First-principles data

[DFT (r2SCAN)] Ta₂SiO₆ (P4₂/mnm): formation energy per atom = -2.86 eV/atom
[anisotropic Eliashberg theory in r²SCAN] V₃Mo₃C₅ (Cm), spin-orbit: if heavy: T_c (anisotropic Eliashberg, r2SCAN, any SOC correction included) = 2.3 K
[DFT (r2SCAN)] Zn₇O₆S (C2): mass density = 5.48 g/cm3, E_hull (compound itself excluded from the hull) = 44 meV per atom, cohesive energy = 3.66 eV/atom
[DFT (r2SCAN)] LiIr3O8 (Cmmm), (100) surface: γ_surf = 1.02 J m-2
[DFT (r2SCAN)] TaS₃ (P2₁/m): reflectance contrast between polarisations at 633 nm = 47 points
[hybrid DFT (HSE06)] Cu₁₂Si₃S₈ (Fm3̄m): atomic volume = 28.1 Å³/atom
[DFT (r2SCAN)] hexagonal Dy₂O₃: atomic volume = 13.4 Å³/atom; vs experiment: Dy2O3 (Ia-3): volume = 15.01 Å³/atom (diffraction)
[Boltzmann equation in PET-MAD, on a structure that the potential relaxed and DFT didn't] LiCaAlSb₂ (P3m1), temperature: 300, grain: 50: MLIP-BTE fraction of phonon thermal conductivity arising from intermode tunneling at 300 K = 0.83 %, fraction of the scattering of heat-carrying phonons arising from four-phonon (4ph) processes at 300 K in a Boltzmann transport calculation with a machine learning interatomic potential (MLIP) = 8.1 %, phonon MFP at 50% of cumulative κ_L at 300 K from the Boltzmann transport equation with an MLIP = 42.6 nm, κ_L along a at 300 K (MLIP, BTE) = 6.34 W/m·K, lattice thermal conductivity κ_b at 300 K from BTE calculations with an ML potential = 6.34 W/m·K, MLIP-based BTE lattice thermal conductivity along c at 300 K = 4.27 W/m·K
[Boltzmann equation in PET-MAD, on a structure that the potential relaxed and DFT didn't] LaNb₃O₆ (P6̄2m), temperature: 300: Tr(κ_L)/3 at 300 K (BTE, ML interatomic potential) = 24.77 W/m·K, largest eigenvalue of the κ_l tensor at 300 K (MLIP + BTE) = 31.37 W/m·K, κ_L along the lowest-κ direction at 300 K (MLIP, BTE) = 11.58 W/m·K, lattice thermal conductivity anisotropy ratio κ_max/κ_min at 300 K (BTE, machine-learned potential) = 2.71, MLIP-BTE average κ_lat at 300 K with no isotope scattering = 24.81 W/m·K, MLIP-predicted mean relative line width of the phonon modes at 300 K from the Peierls-Boltzmann equation = 0.48 %
[Boltzmann equation in the hybrid HSE06] VOF (Pnma), temperature: 300: mean relative phonon linewidth at 300 K (HSE06) = 1.1 %, off-diagonal fraction κ_OD/κ_L at 300 K from phonon Boltzmann transport at the HSE06 level = 2.92 %
[Boltzmann equation in PET-MAD, on a structure that the potential relaxed and DFT didn't] HgGa₂GeAs₄ (I4̄2m), temperature: 300, grain: 50: Tr(κ_L)/3 at 300 K (BTE, ML interatomic potential) = 7.12 W/m·K, largest eigenvalue of the κ_l tensor at 300 K (MLIP + BTE) = 7.39 W/m·K, κ_L along the lowest-κ direction at 300 K (MLIP, BTE) = 6.59 W/m·K, lattice thermal conductivity anisotropy ratio κ_max/κ_min at 300 K (BTE, machine-learned potential) = 1.12, MLIP-BTE average κ_lat at 300 K with no isotope scattering = 7.20 W/m·K, MLIP-predicted mean relative line width of the phonon modes at 300 K from the Peierls-Boltzmann equation = 1.10 %
[DFT (r2SCAN)] BaCaMgWN4 (I-4): atomic volume = 15.9 Å³/atom